Computed values

Compound, Symmetry, System, Method, Remark, Result, expt.
Ag2CdO4, "I4_1/amd, #141", "neutral Ag monovacancy (V_Ag), supercell size: 28 atoms", PBE, -, calculated largest gap near E_F 0.305 eV; calculated gap between the highest occupied and lowest unoccupied levels 0.000 eV, -
arsenic, -, sheet, MS2, -, CBM depth below vacuum 3.7 eV, -
CrMo3C2N2, "P-6m2, #187", -, PBEsol, without LO-TO splitting, maximum zone-center phonon frequency (no LO-TO splitting) 734 cm⁻¹, -
Al2In2BP5, "Cm, #8", -, vdW-DF-C09, -, volume 20 Å³/atom, -
Y3Au4, "R-3, #148", "neutral Au monovacancy (V_Au) (site 3 of 3), supercell of 28 atoms, under gold-rich conditions", r2SCAN, -, E_form 1.9 eV, -
δ′-niobium(III) nitride, -, "(11-20) surface plane, 8.9 Å thick film", PBEsol, -, E_surf 2.9 J/m2, -
Si3CGe2, "Cm, #8", "Al substituting for Si (Al_Si) (site 2 of 6), substituted fraction x = 1/18", r²SCAN+D3(BJ)-ATM, -, ΔE_sub -0.2 eV, -
LaMn2Ge2, I4/mmm, "(101) surface, 3.8 Å film", MACE-MPA-0 (machine-learned potential), -, E_surf 1.4 J/m2, -
GdY2Fe9, "R3m, #160", -, SevenNet-l3i5 (machine-learned potential), -, formation energy per atom -0.1 eV atom⁻¹, -
rhombohedral elemental bismuth, -, -, PBE, -, volume 37 Å³/atom, "volume = 34.99 Å³/atom (4 K, diffraction)"
CuPt-ordered AlGaAs2, -, "neutral Ga monovacancy (V_Ga), supercell size: 28 atoms", r2SCAN, "doubtful: the moment doesn't fit the electron count, so bands are partly filled on this k-mesh", calculated largest gap near E_F 0.983 eV; calculated gap between the highest occupied and lowest unoccupied levels 0.000 eV, -
Ba2TiPbO6, P4mm, "neutral Ba vacancy, 30-atom cell, from the pure elements", r²SCAN+rVV10, doubtful: it includes the strain energy of another functional's geometry, E_form 10.2 eV, -
InGaSeTe, R3m, under -1.5% of biaxial strain in the (0001) plane (on the ordered crystal's own axes), r²SCAN+D4, -, calculated largest gap near E_F 0.967 eV; calculated gap between the highest occupied and lowest unoccupied levels 0.967 eV, -
aluminium sulphide, "R-3c, #167", "(0001) surface plane, 5.4 Å thick film", optB86b-vdW, doubtful: it includes the strain energy of another functional's geometry, E_surf 0.7 J/m2, -
thortveitite-type magnesium diarsenate, -, "P substituting for O (P_O) (site 2 of 3), doped with 14.3% phosphorus", PBE, -, unit cell dimension a 8.373 Å; lattice parameter b 8.409 Å; c-axis lattice parameter 5.332 Å; average nearest-neighbor distance at the 2-coordinate dopant site 2.297 Å; ΔV/V (per-atom volumes) 21.03 %, -
aluminum oxide chloride, "Pmmn, #59", -, HSE06@PBE, -, calculated E_gap 7.4 eV, -